Compound & Case & Theory & Calculated lowest direct band-gap energy E$_{dir}$ [eV] & measured \\
\hline
rock-salt KCl & (001) surface plane, film thickness 9.4 Å & HSE06 & 6.190 & bulk KCl (Fm-3m): optical gap = 7.8 eV (lowest absorption peak) \\